Calculations on ordered Mg₀.₂Cd₀.₄Hg₀.₄S (R3m, No. 160) with DFT-r2SCAN yield a calculated smallest direct gap of 0.828 eV.
Calculations on Y2ScGaN4 (R3m) with DFT-PBEsol yield an electron band mass of 0.29 m_0.
With vdW-DF3-opt1, we obtain for Ba₂BiSbO₅ (P2₁, No. 4) a reciprocal of the direction-averaged inverse hole effective mass of 1.872 m_0.
With DSH, we obtain for indium monobromide (Fm3̄m, No. 225) a calculated smallest direct gap of 2.106 eV. In the lab, InBr (Cmcm) shows a smallest direct gap of 2.33 eV (2 K, polarised reflection).
With HSE06+D3(BJ), we obtain for TiPt3S6Te2 (P3m1) a formation enthalpy of -0.27 eV/atom.
With MACE-MPA-0 (machine-learned potential), we obtain for TiNbZn₄ (F4̄3m, No. 216) a formation enthalpy of -0.15 eV/atom.
With r2SCAN+rVV10, we obtain for zirconium(IV) sulfide (P6₃mc, No. 186) (remark: without LO-TO splitting) a highest-frequency Γ mode without LO–TO splitting of 352 cm^-1. In experiments on ZrS2 (1T trigonal (phase I), P-3m1), the highest zone-centre phonon is 332.7 cm⁻¹ (powder, Raman scattering).
With DFT-PBEsol, we obtain for Sr₂NiSi₃ (Pmm2, No. 25) (remark: without LO-TO splitting) a highest-frequency Γ mode without LO–TO splitting of 430 cm^-1.